{"formula": "monoclinic Hf₃Se₄Te₂", "sg": "C2/m", "case": "-4.5% biaxial strain in the (100) plane, other dimensions held", "xc": "r2SCAN+rVV10", "density of states within about 0.2 eV of the Fermi level [states/eV per atom]": 0.143}
{"formula": "cubic VCoSi", "sg": "F-43m", "lab value": "VCoSi (Pnma): volume 12.23 Å³/atom (293 K, diffraction)", "xc": "PBEsol", "volume [Å³ per atom]": 12.8}
{"formula": "orthorhombic CuAu₅", "sg": "Cmmm", "xc": "r2SCAN", "remark": "without LO-TO splitting", "highest zone-center phonon [cm⁻¹]": 148}
{"formula": "MgGeO₃ ilmenite", "case": "-3% uniaxial strain along [0001]", "lab value": "unstrained MgGeO3 (Pbca): optical gap 5.68 eV (polycrystal, 295 K, diffuse reflectance)", "xc": "r2SCAN0", "theoretical smallest direct gap [eV]": 7.176}
{"formula": "trigonal In₃BN₃P", "sg": "P3m1", "xc": "HISS", "theoretical band gap [eV]": 0.68}
{"formula": "H4CuO2Br2", "sg": "C2/m", "xc": "SevenNet-0 (machine-learned potential)", "remark": "not the ground state; without LO-TO splitting", "highest zone-center phonon [cm⁻¹]": 3376}
{"formula": "hexagonal VS₂", "sg": "P6₃/mmc", "case": "on the lattice of NbS2", "xc": "revTPSS", "magnetic moment [μB per atom]": 0.31}
{"formula": "hexagonal Pd₃Zn", "sg": "P-6m2", "xc": "r2SCAN", "phonon-limited resistivity at 300 K [μΩ cm]": 5.3}
{"formula": "K2AcScSe4", "sg": "P2/m", "xc": "PBEsol", "static dielectric constant": 17.8}
{"formula": "full-Heusler Co₂MnGa", "case": "+0.8% uniaxial strain along [110]", "lab value": "unstrained Co2MnGa (L21, Fm-3m): ordered moment 3 μB (for Mn)", "xc": "LDA+SOC", "density of states within about 0.2 eV of the Fermi level [states/eV per atom]": 0.591, "largest spin moment on one atom [μB]": 2.596, "largest orbital moment on one atom, in size [μB]": 0.018}
{"formula": "trigonal In₄P₃As", "sg": "P3m1", "xc": "r2SCAN+SOC", "hole mass (harmonic mean over directions) [m_e]": 0.153}
{"formula": "trigonal Ba₂CaS₃", "sg": "P-3m1", "xc": "r2SCAN", "lattice constant a [Å]": 4.364, "lattice constant c [Å]": 10.77, "density [g/cm³]": 3.842, "mean distance to the nearest neighbour [Å]": 3.062}
{"formula": "rhombohedral Sc₃AsSe₃Te₃", "sg": "R3m", "xc": "BEEF-vdW", "formation energy [eV per atom]": -1.11}
{"formula": "rhombohedral NaIrS₂", "sg": "R-3m", "xc": "HSE06", "theoretical band gap [eV]": 2.15}
{"formula": "tetragonal CaY₂Au₃", "sg": "P4/mmm", "xc": "PBEsol", "density of states within about 0.2 eV of the Fermi level [states/eV per atom]": 0.666, "Drude plasma energy (mean over directions) [eV]": 5.158, "Drude plasma energy (in the basal plane) [eV]": 5.467, "Drude plasma energy (along c) [eV]": 4.475, "resistivity times mean free path, ρλ (mean over directions) [10⁻¹⁶ Ω m²]": 12.25, "resistivity times mean free path, ρλ (in the basal plane) [10⁻¹⁶ Ω m²]": 11.04}
{"formula": "HfCo2Ga", "sg": "Fm-3m", "case": "-3% uniaxial strain along [111]", "xc": "HSE06", "density of states within about 0.2 eV of the Fermi level [states/eV per atom]": 0.500, "spin polarisation near the Fermi level [%]": -44.12, "largest spin moment on one atom [μB]": 1.710}
{"formula": "SrRu2O6", "sg": "P-31m", "case": "-4.5% biaxial strain in the (0001) plane, other dimensions held", "lab value": "unstrained SrRu2O6 (P-31m): band gap 0.4 eV (single crystal, 10 K, Ru L3 RIXS)", "xc": "PBEsol", "theoretical band gap [eV]": 0.00}
{"formula": "trigonal V₂SSe₂Te", "sg": "P3m1", "xc": "HISS", "theoretical band gap [eV]": 0.00}
{"formula": "LaPt2ZnSi2", "sg": "P-3m1", "xc": "MACE-MPA-0 (machine-learned potential)", "formation energy [eV per atom]": -0.84}
{"formula": "trigonal In₅GaP₅As", "sg": "P3m1", "case": "+2% biaxial strain in the (11-20) plane, other dimensions held", "xc": "GFN1-xTB (tight binding)", "energy relative to the unstrained cell [meV/atom]": 9.377, "mean in-plane stress, positive in tension [GPa]": 2.786}
{"formula": "tetragonal MgCu₄P₂", "sg": "P4₂/mnm", "case": "-0.8% biaxial strain in the (001) plane", "xc": "r2SCAN", "density of states within about 0.4 eV of the Fermi level [states/eV per atom]": 0.136, "energy relative to the unstrained cell [meV/atom]": 0.873, "mean in-plane stress, positive in tension [GPa]": -1.381}
{"formula": "orthorhombic AgZrZnSn", "sg": "Pmmm", "xc": "r2SCAN+D3(BJ)-ATM", "density of states within about 0.2 eV of the Fermi level [states/eV per atom]": 0.317, "mean Fermi velocity [10⁵ m/s]": 6.862}
{"formula": "Nb4Li3", "sg": "P6/mmm", "xc": "r2SCAN", "density [g/cm³]": 5.629, "mean distance to the nearest neighbour [Å]": 2.541, "lattice constant a [Å]": 4.936, "lattice constant c [Å]": 5.487, "mean distance from the Li site to its 4 nearest neighbours [Å]": 2.468}
{"formula": "ErAlO3", "sg": "R-3c", "xc": "PBEsol+U+D4", "hole mass (harmonic mean over directions) [m_e]": 0.883, "largest spin moment on one atom [μB]": 2.955}
{"formula": "cubic LuAg₂Al", "sg": "Fm-3m", "xc": "r2SCAN+SOC", "volume [Å³ per atom]": 18.7}
{"formula": "orthorhombic MgCdZnS₃", "sg": "Imm2", "xc": "r2SCAN+D3(BJ)", "remark": "doubtful: it includes the strain energy of another functional's geometry", "formation energy [eV per atom]": -1.16}
{"formula": "rhombohedral Au₂In₂PbSb", "sg": "R3m", "xc": "PBEsol", "volume [Å³ per atom]": 25.1}
{"formula": "hexagonal PtAl₃", "sg": "P6₃/mmc", "xc": "PBEsol", "volume [Å³ per atom]": 15.8}
{"formula": "trigonal Al₂BP₂As", "sg": "P3m1", "case": "-1% biaxial strain in the (10-10) plane", "xc": "PBEsol", "remark": "without LO-TO splitting", "highest zone-center phonon [cm⁻¹]": 707}
{"formula": "orthorhombic Hf₄CN₃", "sg": "Cmmm", "xc": "PBEsol", "remark": "without LO-TO splitting", "highest zone-center phonon [cm⁻¹]": 648}
{"formula": "orthorhombic ThSF₂", "sg": "Pmmn", "xc": "HSE06", "theoretical band gap [eV]": 3.99}
{"formula": "monoclinic HfSe₃", "sg": "P2₁/m", "case": "-1% biaxial strain in the (001) plane", "xc": "r2SCAN+D3(BJ)", "theoretical smallest direct gap [eV]": 0.700}